Relaxed structures from a DFT study of 2H-WSe2 (P63/mmc) with Si on 2.08% of the Se sites (6.7×10²⁰ cm⁻³); bulk layered crystal, periodic array of neutral dopants, at the undoped r2SCAN+rVV10 lattice

They can include metastable forms, forms that only their symmetry keeps from distorting, and reference structures, such as a clean host or a free molecule. Many lattices were held, and may come from another functional.

A doped cell (47 Se, 1 Si and 24 W atoms), relaxed in r2SCAN+rVV10 on the undoped crystal's lattice:
72
Lattice="-9.9001 -5.7158 0 -9.9001 5.7158 0 0 0 -13.1509" pbc="T T T"
Se -13.199 -1.91 -11.521
Se -9.901 -1.91 -11.521
Se -6.599 -1.91 -11.521
Se -18.15 0.949 -11.52
Se -14.85 0.949 -11.521
Se -11.55 0.948 -11.52
Se -8.25 0.949 -11.521
Se -4.95 0.949 -11.52
Se -1.65 0.95 -11.524
Se -13.201 3.806 -11.524
Se -9.899 3.806 -11.524
Se -6.6 3.806 -11.521
W -9.901 -3.816 -9.85
W -14.85 -0.957 -9.853
W -11.55 -0.956 -9.851
W -8.25 -0.957 -9.853
W -4.948 -0.957 -9.85
W -16.5 1.901 -9.851
W -13.199 1.903 -9.85
W -9.9 1.903 -9.85
W -6.6 1.901 -9.851
W -3.299 1.9 -9.85
W -11.55 4.759 -9.859
W -8.252 4.759 -9.85
Se -13.2 -1.909 -8.184
Se -9.9 -1.909 -8.184
Se -6.601 -1.91 -8.184
Se -18.15 0.948 -8.183
Se -14.85 0.948 -8.184
Se -11.55 0.949 -8.183
Se -8.25 0.948 -8.184
Se -4.95 0.948 -8.183
Se -1.65 0.94 -8.181
Se -13.193 3.811 -8.181
Se -9.907 3.811 -8.181
Se -6.599 3.806 -8.184
Se -13.213 -3.798 -4.977
Se -9.88 -3.797 -4.977
Se -6.59 -3.806 -4.951
Se -14.846 -0.951 -4.973
Se -11.547 -0.959 -4.951
Se -8.246 -0.951 -4.973
Se -18.128 -0.943 -4.978
Se -4.965 -0.943 -4.978
Se -13.198 1.886 -4.978
Se -9.894 1.886 -4.978
Se -6.603 1.91 -4.951
Si -1.646 -0.951 -4.565
W -8.248 -4.763 -3.296
W -11.546 -4.635 -3.289
W -3.406 -1.967 -3.29
W -16.488 -1.883 -3.292
W -13.218 -1.907 -3.292
W -9.875 -1.907 -3.292
W -6.604 -1.884 -3.292
W -14.833 0.937 -3.292
W -8.26 0.937 -3.292
W -11.546 0.956 -3.296
W -4.945 0.953 -3.296
W -9.786 3.749 -3.29
Se -1.646 -0.951 -1.729
Se -13.225 -3.791 -1.602
Se -9.868 -3.791 -1.602
Se -6.591 -3.806 -1.637
Se -14.846 -0.951 -1.615
Se -11.547 -0.958 -1.637
Se -8.246 -0.951 -1.615
Se -18.116 -0.936 -1.602
Se -4.976 -0.936 -1.603
Se -13.198 1.873 -1.603
Se -9.895 1.873 -1.602
Se -6.602 1.91 -1.637
